First-principles data

1. ScRuNiIn [F-43m]: PBEsol volume per atom 15.5 Å³ per atom
2. CsGdO2 [P63/mmc]: PBEsol volume per atom 18.5 Å³ per atom
3. Hf2TaC2 [R-3m]: HSE06 volume per atom 14.1 Å³ per atom
4. γ-InSe [R3m]: BEEF-vdW volume per atom 33.1 Å³ per atom
5. GeSi5C5Sn [P3m1]: PET-MAD-S 1.6 (machine-learned potential) volume per atom 12.7 Å³ per atom
6. Mg3ZnO4 [Pmmm], at 12 GPa: PET-MAD-S 1.6 (machine-learned potential) volume per atom 8.8 Å³ per atom
7. ZnLaSn [P4/nmm]: PBEsol volume per atom 25.1 Å³ per atom
8. AuAlS2 [I-42d]: r2SCAN volume per atom 20.8 Å³ per atom
9. Cr3Si-type Nb3Rh: r2SCAN volume per atom 17.1 Å³ per atom; vs measured: volume 16.73 Å³/atom (diffraction)
10. MgNiP [P4/nmm]: PBEsol volume per atom 13.9 Å³ per atom
11. BaAgSi [P6_3/mmc]: PBEsol volume per atom 26.9 Å³ per atom
12. InGa2N2As [P3m1], P = 15 GPa: r2SCAN volume per atom 14.6 Å³ per atom
13. CdPbF6 [R-3]: HSE06 (remark: doubtful: it relaxed to a cell whose proportions differ from the given one's by over 8%) volume per atom 17.8 Å³ per atom
14. Li3Tl [Fm-3m], (111) biaxial strain, ε = +1%: SCAN volume per atom 18.1 Å³ per atom; vs measured: unstrained Li3Tl (Fm-3m): volume 18.55 Å³/atom (diffraction)
15. BeAl2Te3Se [P1], -1.5% uniaxial strain along [100]: r2SCAN volume per atom 27.4 Å³ per atom
16. Zr2Zn2GaAl [P-6m2]: PET-OMAD-S (machine-learned potential) volume per atom 16.9 Å³ per atom
17. Zr2VSi2 [P4/mbm]: SevenNet-0 (machine-learned potential) volume per atom 17.2 Å³ per atom
18. LiGaSSe [I212121], -1% biaxial strain in the (010) plane: HSE06 volume per atom 21.4 Å³ per atom
19. LaRh2B2C [I4/mmm]: PBEsol volume per atom 12.7 Å³ per atom
20. SrCu2O3 [Pmmn], -0.5% uniaxial strain along [001]: MACE-MPA-0 (machine-learned potential) volume per atom 13.6 Å³ per atom
21. LaPd [Cmcm]: r2SCAN volume per atom 25.6 Å³ per atom
22. Zn4S3Se [I4/mmm]: PET-MAD-S 1.6 (machine-learned potential) volume per atom 16.8 Å³ per atom
23. BaSnF6 [Fm-3m], (001) biaxial strain, ε = -0.8%: r2SCAN volume per atom 23.4 Å³ per atom
24. Al2AsSb [Pmn2_1], P = 4.5 GPa: r2SCAN volume per atom 24.5 Å³ per atom
25. Mg5Ni [P4/mmm]: EAM (force field) (remark: doubtful: it relaxed to a cell whose proportions differ from the given one's by over 8%) volume per atom 20.8 Å³ per atom
26. Ag2SnS2Se [Cmc2_1]: r2SCAN volume per atom 25.6 Å³ per atom
27. Sr2LuBiO6 [C2/m]: SevenNet-0 (machine-learned potential) volume per atom 15.0 Å³ per atom
28. Mg3Ga [Pm-3m]: PBEsol volume per atom 20.0 Å³ per atom
29. Y4Co4Si3Ge [I4mm]: PBEsol volume per atom 17.0 Å³ per atom
30. Zn2PN3 [Cmc2_1]: MS-PBEl volume per atom 10.6 Å³ per atom
31. CaGa2SiN4 [I-42m], P = 12 GPa: SevenNet-l3i5 (machine-learned potential) volume per atom 11.1 Å³ per atom
32. BP [Fm-3m]: LDA volume per atom 9.7 Å³ per atom; vs measured: BP (F-43m): volume 11.68 Å³/atom (diffraction)